We ran DFT (PBE) on Co2FeMn in P2/m (+1% uniaxial strain parallel to [100]) (remark: doubtful) and found that its density of states within about 0.2 eV of the Fermi energy is 0.987 states/eV per atom.
When PdTiZn2 in Fm-3m (+2.4% uniaxial strain parallel to [110]) is calculated with AM05, the density of states within about 0.2 eV of the Fermi energy is 0.493 states/eV per atom, the average electron speed at the Fermi level is 3.137 10⁵ m/s, the strain energy is 3.672 meV/atom and the uniaxial stress σ (positive in tension) is 3.424 GPa.
We ran r2SCAN+D3(BJ) on BGaNSb in P-6m2 (remark: doubtful) and found that its density of states within about 0.2 eV of the Fermi energy is 0.008 states/eV per atom.
We ran revTPSS on ZrTaSiGe in Pmmm and found that its density of states within about 0.2 eV of the Fermi energy is 0.464 states/eV per atom.
We ran AM05 on BiMn in P6_3/mmc (-1.5% isotropic strain within the (11-20) plane) and found that its density of states within about 0.2 eV of the Fermi energy is 0.538 states/eV per atom, its average electron speed at the Fermi level is 5.109 10⁵ m/s, its spin polarisation near the Fermi level is 0.02 %, its max. atomic spin moment ms is 3.347 μB, its strain energy is 3.408 meV/atom and its mean in-plane stress (negative in compression) is -1.713 GPa. In the lab, BiMn (P63/mmc) shows an ordered moment of 3.9 μB (for Mn, at 5 K, by neutron diffraction, on a single crystal).
We ran optB88-vdW on hcp Au in P6_3/mmc (remark: doubtful) and found that its density of states within about 0.2 eV of the Fermi energy is 0.297 states/eV per atom.
We ran DFT (PBE) on C6Nb2SrTa in Cm (-3.6% (010) biaxial strain, out-of-plane dimension fixed) and found that its density of states within about 0.2 eV of the Fermi energy is 0.378 states/eV per atom, its strain energy is 37.61 meV/atom and its mean in-plane stress (negative in compression) is -14.51 GPa.
When Ta3Nb2C5 in C2/m is calculated with TPSS, the density of states within about 0.2 eV of the Fermi energy is 0.327 states/eV per atom.
When InLuPd in P-62m (+1% isotropic strain within the (0001) plane) is calculated with DFT (PBE), the density of states within about 0.2 eV of the Fermi energy is 0.632 states/eV per atom.
When Ag2CoGeO4 in P-3m1 is calculated with PBE+D3(BJ), the density of states within about 0.2 eV of the Fermi energy is 0.305 states/eV per atom, the shear modulus (VRH average) is 28.27 GPa, the Hill Young's modulus EH is 74.91 GPa, the elastic stiffness constant C11 is 261.4 GPa, the elastic stiffness constant C12 is 75.05 GPa and the elastic stiffness constant C13 is 28.93 GPa.
We ran DFT (PBE) on CGe2 in P3m1 and found that its density of states within about 0.2 eV of the Fermi energy is 0.221 states/eV per atom.
When C15 Al2Y is calculated with DFT (PBEsol), the density of states within about 0.2 eV of the Fermi energy is 0.599 states/eV per atom and the m.p. is 1782 K. Measurements on Al2Y (Fd-3m) find a melting point of 1758 K.
When Heusler GeMnRh2 is calculated with DFT (PBE), the density of states within about 0.2 eV of the Fermi energy is 0.506 states/eV per atom, the average electron speed at the Fermi level is 3.883 10⁵ m/s, the spin polarisation near the Fermi level is 10.58 % and the max. atomic spin moment ms is 3.644 μB.
We ran WC on Pt5Ni3 in Cmm2 and found that its density of states within about 0.2 eV of the Fermi energy is 1.614 states/eV per atom, its spin polarisation near the Fermi level is -48.81 % and its max. atomic spin moment ms is 0.886 μB.
We ran DFT (PBEsol) on AlNi6Pd in P4/mmm and found that its density of states within about 0.2 eV of the Fermi energy is 1.291 states/eV per atom, its spin polarisation near the Fermi level is -58.02 % and its max. atomic spin moment ms is 0.502 μB.
When HgInPt in P3m1 (-1.2% isotropic strain within the (0001) plane) is calculated with DFT (PBEsol), the density of states within about 0.2 eV of the Fermi energy is 0.394 states/eV per atom, the strain energy is 2.417 meV/atom and the mean in-plane stress (negative in compression) is -1.472 GPa.